ordered Sc0.75Al0.25N (R-3m, #166) by r2SCAN => average volume per atom 10.6 Å³ per atom
titanium(III) oxide (C2/m, #12) by r2SCAN+U => mass density 4.30 g/cc [experimental value: Ti2O3 (R-3c): density = 4.585 g/cm³ (X-ray density)]
Fe3 N1 Ni2 (C2/m, #12) by r2SCAN => formation enthalpy -0.01 eV per atom
D019 Fe3Sn by r2SCAN => maximum atomic magnetic moment μ_max 2.78 μB, magnetization 1.64 T, absolute spin polarisation at the Fermi level 32 %, energy advantage of parallel spin alignment over the best alternative arrangement 49 meV per magnetic atom [experimental value: ordered moment = 2.27 μB (single crystal, for Fe, 2 K, SQUID saturation magnetisation per Fe), saturation magnetisation = 1.48 T (300 K)]
NiCr3O6 (R3) by r2SCAN+U => shear modulus μ 98 GPa, Young's modulus 257 GPa
F7 Si1 V1 (Immm, #71) by r2SCAN+U+rVV10 => mass density 2.56 g/cc, energy relative to competing phases 189 meV/atom
Ag2MgO2 (I-42d) by r2SCAN => magnetic moment 0.00 Bohr magnetons per atom
Co2 Rh1 (P63/mmc, #194) by r2SCAN+DMFT at 600 K with a fixed double counting, paramagnetic => calculated paramagnetic-phase band gap from dynamical mean-field theory 0.0 eV, largest DMFT instantaneous local moment m_inst along the spin quantisation axis 1.61 μB, largest long-lived local moment of the paramagnet along a single axis from dynamical mean-field theory 0.76 μB
Al4 O5 (P21/c, #14), without spin polarization by r2SCAN => mass density 3.53 g/cc, E_coh per atom 6.18 eV per atom, electronic density of states at the Fermi level N(E_F) 0.018 per eV per atom
B6 Li1 Mo1 Nb1 (P63/mmc, #194) by r2SCAN => bulk modulus 259 GPa
TaNbSi2N6 (C2/c) by r2SCAN => mass density 5.94 g/cc, E_coh per atom 6.38 eV per atom
Co1 Ga4 Pd7 (Pm, #6) by r2SCAN => magnetic moment 0.00 Bohr magnetons per atom